DFT results

Q: What does PBEsol give for La₃FeAl₂O₉ in Cmmm (under biaxial strain of +4.5% in the (001) plane, other dimensions fixed)?
A: The magnetic moment per atom is 0.3 Bohr magnetons per atom.

Q: What does PBE give for WC-type TaN (under biaxial strain of +1% in the (0001) plane, other dimensions fixed) (remark: without LO-TO splitting)?
A: The highest phonon wavenumber at q = 0 (without LO–TO splitting) is 513 cm^-1.

Task: estimate the PBEsol result for MnAu₂ in I4/mmm ((001) in-plane biaxial strain of +1.6%).
Answer: magnetic moment per atom 1.3 Bohr magnetons per atom
As measured, unstrained MnAu2 (tetragonal, I4/mmm) has a saturation moment per atom of 1.16 μB (in a saturating field, field-induced ferromagnetic state, extrapolated to infinite field and 0 K, magnetization).

Task: estimate the RPBE+D3 result for Ga₃AlP₃As in Amm2.
Answer: calculated VBM–CBM gap 1.4 eV

Task: estimate the PBE result for Mg₂GeSiO₆ in R3 ((0001) in-plane biaxial strain of +1%).
Answer: calculated smallest direct gap 4.523 eV

Q: What does LDA give for Hf3VCN3 in Amm2 (+1.5% shear strain between [010] and [001])?
A: The DOS within ~0.2 eV of EF is 0.431 states/eV per atom, the spin polarization around the Fermi energy is 3.09 % and the maximum atom-resolved spin moment is 0.179 μB.

Q: What does r²SCAN give for Ni₄GeSn in P-6m2 (under 2.5 GPa)?
A: The cell length a is 4.110 angstrom, the lattice parameter c is 5.106 angstrom, the D_calc is 9.474 g cm⁻³, the average nearest-neighbor distance ⟨dNN⟩ is 2.409 angstrom, the shortest Ni–neighbor distance in the first coordination shell is 2.373 angstrom and the maximum first-shell bond length around nickel is 2.712 angstrom.

Q: What does r2SCAN+rVV10 give for Mg2AuAg in Fm-3m?
A: The DOS within ~0.2 eV of EF is 0.246 states/eV per atom and the average Fermi velocity is 13.51 10⁵ m/s.

Q: What does PBE give for SrAl3Ga in Cccm?
A: The heat of formation is -0.3 eV/atom.

Task: estimate the LDA result for Sc₂GaAl₃N₆ in Cm (-1% [001] uniaxial strain).
Answer: calculated VBM–CBM gap 3.1 eV

Q: What does PET-OMAD-S (machine-learned potential) give for Cs₂PbBrI₅ in I4mm?
A: The heat of formation is -1.0 eV/atom.

Task: estimate the LDA result for rock-salt AgF in Fm-3m.
Answer: average volume per atom 14 A^3/atom
As measured, AgF (Fm-3m) has a volume of 14.89 Å³/atom (diffraction).

Q: What does PBEsol give for Hf₄Sn₂SiGeO₁₆ in P-4m2 (-0.8% [110] uniaxial strain)?
A: The E_strained − E_unstrained is 0.248 meV atom⁻¹ and the σ_uniaxial (tensile > 0) is -0.764 GPa.

Q: What does r²SCAN give for CoBi₂GeO₆ in R3 (remark: doubtful: it includes the strain energy of another functional's geometry)?
A: The heat of formation is -1.4 eV/atom.

Task: estimate the rigid-ion Morse (force field) result for Ba₂SrTi₃O₉ in Amm2 (remark: doubtful).
Answer: average volume per atom 13 A^3/atom

Q: What does PBE give for AuNiAl₄ in Cccm (remark: doubtful: it includes the strain energy of another functional's geometry)?
A: The heat of formation is -0.3 eV/atom.

Task: estimate the PET-OMat-S (machine-learned potential) result for In3AlGa2P6 in P31m.
Answer: bulk modulus B0 67 GPa

Task: estimate the WC result for Ag₂Mg₂CS in P4mm.
Answer: conduction-band effective mass 0.11 m_0

Task: estimate the PET-MAD-S 1.6 (machine-learned potential) result for AgBaBi in P-6m2 (remark: without LO-TO splitting).
Answer: highest phonon wavenumber at q = 0 (without LO–TO splitting) 134 cm^-1

Task: estimate the PET-OMAD-S (machine-learned potential) result for Rb₄HgP₂ in R-3m (remark: without LO-TO splitting).
Answer: highest phonon wavenumber at q = 0 (without LO–TO splitting) 326 cm^-1

Q: What does PBEsol give for Ag₉In₂Sn in P2/m?
A: The DOS within ~0.4 eV of EF is 0.293 states/eV per atom.

Q: What does PBE give for Ga₄NP₂As in Amm2 (under 8 GPa)?
A: The DOS within ~0.2 eV of EF is 0.083 states/eV per atom.

Task: estimate the LDA result for Zr2Ni2Ge3Si in Pm.
Answer: average volume per atom 15 A^3/atom

Task: estimate the PBEsol result for AgScV₂O₆ in P4/mmm (remark: doubtful).
Answer: maximum atom-resolved spin moment 0.732 μB

Q: What does PBE give for FeCoPdNi in Pmmm?
A: The average volume per atom is 12 A^3/atom.

Q: What does BLYP give for alpha-Cs₃Sb₂Cl₉ in P321 ((11-20) in-plane biaxial strain of -0.75%)?
A: The reciprocal of the direction-averaged inverse hole effective mass is 0.999 m_0.

Q: What does PET-OMat-S (machine-learned potential) give for MgPt in P2₁3?
A: The average volume per atom is 16 A^3/atom.

Q: What does PBEsol give for LaB2 in P6/mmm (+3% biaxial strain in the (11-20) plane) (remark: without LO-TO splitting)?
A: The highest phonon wavenumber at q = 0 (without LO–TO splitting) is 698 cm^-1.

Q: What does r2SCAN+rVV10 give for CuSn₂ZnO₄ in P4mm (under 6 GPa)?
A: The DOS within ~0.2 eV of EF is 0.200 states/eV per atom.

Task: estimate the PBE result for Ce₂RuAlO₆ in I4/m (remark: doubtful).
Answer: DOS within ~0.2 eV of EF 0.879 states/eV per atom and spin polarization around the Fermi energy 99.41 %

Q: What does HSE06@PBE give for a sheet of SbInSe2Te (+1% biaxial strain in its plane) (remark: doubtful)?
A: The E_vac − E_CBM is 4.8 eV.

Task: estimate the LDA result for klockmannite CuSe in P6₃/mmc.
Answer: cell length a 3.917 angstrom, lattice parameter c 17.01 angstrom, D_calc 6.282 g cm⁻³, average nearest-neighbor distance ⟨dNN⟩ 2.322 angstrom, shortest Se–neighbor distance in the first coordination shell 2.261 angstrom and maximum first-shell bond length around selenium 2.411 angstrom
As measured, it has a = 3.939, c = 17.25 Å (α, klockmannite, sub-cell, X-ray diffraction) and a density of 6 g/cm³.